DFT results

BaZnO2 [Cmcm], -0.5% biaxial strain in the (001) plane; GLLB-SC; calculated band gap Eg: 4.47 eV
HfTiGa2 [P4/mmm]; r2SCAN meta-GGA; volume per atom: 16.8 Å³/atom
MoPtAl2 [P4/mmm]; PET-MAD-S 1.6 (machine-learned potential) (remark: doubtful: it relaxed to a cell whose proportions differ from the given one's by over 8%; without LO-TO splitting); highest-frequency Γ mode without LO–TO splitting: 376 cm^-1
In4Al4NAs7 [R3m], under 3 GPa; MACE-MPA-0+D3(BJ) (machine-learned potential) (remark: without LO-TO splitting); highest-frequency Γ mode without LO–TO splitting: 697 cm^-1
HfTaB4 [Pmmm]; DFT (PBEsol); bulk modulus B: 289 GPa
Ga3Al4As7 [R3m]; r2SCAN+D3(BJ); volume per atom: 22.5 Å³/atom
aluminum monotelluride [P63/mmc]; RPA@r2SCAN; energy per atom referenced to the R3m structure: 266.3 meV per atom
Y4OS3 [Cmmm]; DFT (PBEsol); formation energy from the elements: -2.26 eV atom⁻¹
PtNiGe2 [Pmc21]; DFT (PBEsol); electron-phonon interaction constant lambda: 0.252; mean free path of electrons at 300 K: 9.994 nm
dimanganese arsenide [P4/nmm]; DFT (PBEsol); volume per atom: 13.0 Å³/atom [measured: volume = 14.86 Å³/atom (diffraction)]
Zr2VRh [P4/mmm]; r2SCAN meta-GGA; density ρ: 7.854 g/cm³; average distance from each atom to its closest neighbor: 2.844 Å; unit-cell edge length a: 3.261 Å; c: 6.684 Å; average distance from the Zr site to its 14 nearest neighbors: 3.037 Å
InBiO4 [Cmmm], -1.5% equibiaxial strain in (001); HISS; calculated direct gap Eg,dir: 2.315 eV; ΔE vs. the undeformed cell: 5.084 meV per atom; mean biaxial stress (tension positive): -4.286 GPa